Computed values

| formula | space group | case | functional | remark | result | expt. |
|---|---|---|---|---|---|---|
| Sr$_2$CaSbCl$_3$ | P4/mmm | - | DFT (r2SCAN) | - | orientationally averaged electronic relative permittivity ε$_r$,∞ 3.938; long-wavelength refractive index n$_∞$ averaged over polarisation directions 1.985 | - |
| BiSbIn$_2$O$_6$ | R3 | - | DFT (PBEsol) | - | orientationally averaged electronic relative permittivity ε$_r$,∞ 5.722; long-wavelength refractive index n$_∞$ averaged over polarisation directions 2.392; birefringence (n$_e$ − n$_o$) -0.111 | - |
| InHI | Immm | - | DFT (PBEsol) | - | orientationally averaged electronic relative permittivity ε$_r$,∞ 7.001; long-wavelength refractive index n$_∞$ averaged over polarisation directions 2.646 | - |
| PbS | P2$_1$/m | at 3 GPa | DFT (r2SCAN) | doubtful | orientationally averaged electronic relative permittivity ε$_r$,∞ 10.04; long-wavelength refractive index n$_∞$ averaged over polarisation directions 3.168 | PbS (Fm-3m) at ambient pressure: refractive index 4.2 (mean over infrared transmission region); PbS (phase not stated) at ambient pressure: electronic permittivity 17.2 (optical frequency) |
| alpha-PbO2-type SnO$_2$ | Pbcn | +5.4% shear strain between [010] and [100] | DFT (LDA) | - | orientationally averaged electronic relative permittivity ε$_r$,∞ 4.546; long-wavelength refractive index n$_∞$ averaged over polarisation directions 2.132 | unstrained SnO2 (P42/mnm): electronic permittivity 4.05 (average over crystal directions), refractive index 1.997 (at 589 nm) |
| NaIrSe2 | P-3m1 | - | GAM | doubtful | orientationally averaged electronic relative permittivity ε$_r$,∞ 11.56; long-wavelength refractive index n$_∞$ averaged over polarisation directions 3.400 | - |
| Li$_{12}$Sb$_3$As | Pm$\bar{3}$m | - | DFT (PBEsol) | doubtful | orientationally averaged electronic relative permittivity ε$_r$,∞ 9.790; long-wavelength refractive index n$_∞$ averaged over polarisation directions 3.129 | - |
| Ba$_3$SrBi$_2$In$_2$S$_{10}$ | Cm | - | DFT (r2SCAN) | - | orientationally averaged electronic relative permittivity ε$_r$,∞ 6.209; long-wavelength refractive index n$_∞$ averaged over polarisation directions 2.492 | - |
| Cu3TaS2Te2 | Cmm2 | at 6 GPa | DFT (PBEsol) | doubtful | orientationally averaged electronic relative permittivity ε$_r$,∞ 10.11; long-wavelength refractive index n$_∞$ averaged over polarisation directions 3.180 | - |
| GaAl$_4$BAs$_6$ | Cm | on the lattice of GaAl4BP6 | DFT (PBEsol) | doubtful | orientationally averaged electronic relative permittivity ε$_r$,∞ 10.52; long-wavelength refractive index n$_∞$ averaged over polarisation directions 3.243 | - |
| TlGaF$_6$ | R$\bar{3}$ | - | DFT (PBEsol) | - | orientationally averaged electronic relative permittivity ε$_r$,∞ 2.761; long-wavelength refractive index n$_∞$ averaged over polarisation directions 1.662; birefringence (n$_e$ − n$_o$) 0.026 | - |
| CaBi$_2$S$_3$O | Cm | - | DFT (r2SCAN) | - | orientationally averaged electronic relative permittivity ε$_r$,∞ 6.773; long-wavelength refractive index n$_∞$ averaged over polarisation directions 2.603 | - |
| Rb$_2$HfBrI$_5$ | I4mm | - | DFT (r2SCAN) | - | orientationally averaged electronic relative permittivity ε$_r$,∞ 3.677; long-wavelength refractive index n$_∞$ averaged over polarisation directions 1.917; birefringence (n$_e$ − n$_o$) -0.039 | - |
| Ac$_2$NOCl | P3m1 | - | DFT (PBEsol) | - | orientationally averaged electronic relative permittivity ε$_r$,∞ 5.055; long-wavelength refractive index n$_∞$ averaged over polarisation directions 2.248; birefringence (n$_e$ − n$_o$) -0.057 | - |
| ZnSiN2 | R3m | - | DFT (r2SCAN) | doubtful | orientationally averaged electronic relative permittivity ε$_r$,∞ 5.265; mean phonon thermal conductivity κ$_{ph}$ at a temperature of 300 K 59.51 W m-1 K-1; κ$_{ph}$(300 K) perpendicular to the c axis 66.39 W m-1 K-1; c-axis component of the lattice thermal conductivity tensor at 300 K 45.75 W m-1 K-1; mean κ$_{lat}$ of the monoisotopic crystal at T = 300 K 68.32 W m-1 K-1; long-wavelength refractive index n$_∞$ averaged over polarisation directions 2.295 | ZnSiN2 (Pna21): refractive index 2.18 (film, at 676.4 nm, in the basal plane, TM guided mode, assumed to be n_y) |
| Rb2PN5 | Fmmm | - | DFT (r2SCAN) | - | orientationally averaged electronic relative permittivity ε$_r$,∞ 2.661; long-wavelength refractive index n$_∞$ averaged over polarisation directions 1.631 | - |
| HgGaAlTeS$_2$Se | P1 | - | DFT (PBEsol) | doubtful | orientationally averaged electronic relative permittivity ε$_r$,∞ 8.107; long-wavelength refractive index n$_∞$ averaged over polarisation directions 2.847 | - |
| Al$_2$HfO$_5$ | Cmcm | - | DFT (r2SCAN) | - | orientationally averaged electronic relative permittivity ε$_r$,∞ 3.339; long-wavelength refractive index n$_∞$ averaged over polarisation directions 1.827 | - |
| CaTiF$_6$ | Fm$\bar{3}$m | - | DFT (r2SCAN) | - | orientationally averaged electronic relative permittivity ε$_r$,∞ 2.049; long-wavelength refractive index n$_∞$ averaged over polarisation directions 1.432; birefringence (n$_e$ − n$_o$) 0.000 | - |
| CsScGeBr3Cl3 | P1 | - | DFT (LDA) | - | orientationally averaged electronic relative permittivity ε$_r$,∞ 3.434; long-wavelength refractive index n$_∞$ averaged over polarisation directions 1.853 | - |
| MgZnTe$_2$ | Pmc2$_1$ | - | r2SCAN+D3(BJ)-ATM | - | orientationally averaged electronic relative permittivity ε$_r$,∞ 6.168; long-wavelength refractive index n$_∞$ averaged over polarisation directions 2.483 | - |
| GaAl$_3$BP$_5$ | R3m | +2% biaxial strain in the (0001) plane | DFT (r2SCAN) | doubtful | orientationally averaged electronic relative permittivity ε$_r$,∞ 8.564; long-wavelength refractive index n$_∞$ averaged over polarisation directions 2.926 | - |
| Ga3PO7 | R3m | - | DFT (PBEsol) | - | orientationally averaged electronic relative permittivity ε$_r$,∞ 3.482; long-wavelength refractive index n$_∞$ averaged over polarisation directions 1.866; birefringence (n$_e$ − n$_o$) 0.016 | - |
| CaS3 | Aea2 | - | r2SCAN+D3(BJ) | doubtful | orientationally averaged electronic relative permittivity ε$_r$,∞ 5.670; long-wavelength refractive index n$_∞$ averaged over polarisation directions 2.381 | - |
| CaTaVO6 | Cm | - | DFT (PBEsol) | - | orientationally averaged electronic relative permittivity ε$_r$,∞ 3.446; long-wavelength refractive index n$_∞$ averaged over polarisation directions 1.856 | - |
| CsPbCO$_3$F | P$\bar{6}$m2 | - | DFT (LDA) | - | orientationally averaged electronic relative permittivity ε$_r$,∞ 3.388; long-wavelength refractive index n$_∞$ averaged over polarisation directions 1.841; birefringence (n$_e$ − n$_o$) -0.151 | - |
| Zn$_2$Sn$_3$O$_8$ | C2/m | - | DFT (r2SCAN) | - | orientationally averaged electronic relative permittivity ε$_r$,∞ 3.938; long-wavelength refractive index n$_∞$ averaged over polarisation directions 1.984 | - |
| BaAgI2Br | C2 | - | DFT (PBEsol) | - | orientationally averaged electronic relative permittivity ε$_r$,∞ 4.475; long-wavelength refractive index n$_∞$ averaged over polarisation directions 2.115 | - |
| CdCN$_2$ | R$\bar{3}$m | -1% biaxial strain in the (0001) plane | DFT (LDA) | - | orientationally averaged electronic relative permittivity ε$_r$,∞ 4.599; long-wavelength refractive index n$_∞$ averaged over polarisation directions 2.144; birefringence (n$_e$ − n$_o$) 0.738 | - |
| GaO | Imm2 | - | DFT (PBEsol) | - | orientationally averaged electronic relative permittivity ε$_r$,∞ 4.571; long-wavelength refractive index n$_∞$ averaged over polarisation directions 2.138 | - |
| LaGaOS2 | Pbcm | - | r2SCAN+D3(BJ)-ATM | - | orientationally averaged electronic relative permittivity ε$_r$,∞ 6.283; long-wavelength refractive index n$_∞$ averaged over polarisation directions 2.507 | - |
| K$_2$CaBr$_4$ | C2/m | - | DFT (PBEsol) | - | orientationally averaged electronic relative permittivity ε$_r$,∞ 2.961; long-wavelength refractive index n$_∞$ averaged over polarisation directions 1.721 | - |